First-principles data

HSE06@PBE gives SrAl2HfO6 (space group Imm2) (-4.5% uniaxial strain along [100]) a calculated minimum direct energy gap of 6.005 eV.
LDA (VWN) predicts that a two-dimensional (2D) nanosheet of Ge2Sc2Se5 (under an in-plane biaxial strain of -1%) has a calculated minimum direct energy gap of 0.835 eV.
GW (G0W0@PBE) predicts that Cs3BrI2 (space group P4/mmm) (+1.5% biaxial strain in the (001) plane) has a calculated minimum direct energy gap of 6.038 eV.
GGA-PBEsol gives edgarbaileyite (Hg6O7Si2) (+1% [010] uniaxial strain, lateral dimensions fixed) a calculated minimum direct energy gap of 1.790 eV.
PBE+D3(BJ)+U predicts that MgZnO2 (space group Pmc21) (+1% uniaxial strain along [100]) has a calculated minimum direct energy gap of 2.595 eV. Experimentally, MgZnO2 (alloy, P63mc) has a band gap of 4.5 eV (film).
HSE06 hybrid DFT predicts that HfO3Sr (space group No. 160) (at the lattice parameters of SrTiO3) has a calculated minimum direct energy gap of 5.947 eV. When HfO3Sr (Pnma) is measured, the band gap is 6.1 eV (film, spectroscopic ellipsometry).
GGA-PBE predicts that HfMgO3 (space group No. 155) has a calculated minimum direct energy gap of 4.900 eV.
PBE+D3(BJ) predicts that Ge3Si3N8 (space group C2) (+2.4% uniaxial strain along [001], other dimensions held) has a calculated minimum direct energy gap of 3.090 eV.
HSE06@PBE gives BGaP2 (space group No. 160) (uniaxially strained by +1% along [0001]) a calculated minimum direct energy gap of 2.143 eV.
mBJ predicts that ordered LiTa0.5Nb0.5O3 (space group No. 148) (P = 4 GPa) has a calculated minimum direct energy gap of 4.095 eV.
GW (G0W0@PBE) gives O2PbSn (space group No. 99) a calculated minimum direct energy gap of 2.336 eV.
HSE06@PBE gives ordered Si0.5Ge0.5 (space group No. 8) (+2.25% shear deformation between [001] and [010]) a calculated minimum direct energy gap of 1.021 eV.
GGA-PBE predicts that Al3AsGa3P5 (space group No. 1) (+4.5% shear deformation between [100] and [001]) has a calculated minimum direct energy gap of 1.301 eV.
DFT-LDA predicts that BBe2F2O3Rb (space group No. 155) (uniaxially strained by -1% along [0001]) has a calculated minimum direct energy gap of 5.880 eV. Experimentally, unstrained BBe2F2O3Rb (R32) has an optical gap of 7.75 eV (UV absorption edge).
HSE06@PBE gives KNaO (space group No. 216) (P = 15 GPa) a calculated minimum direct energy gap of 4.696 eV.
PBE0@PBE predicts that AlInO3 (space group No. 74) (P = 9 GPa) has a calculated minimum direct energy gap of 4.655 eV.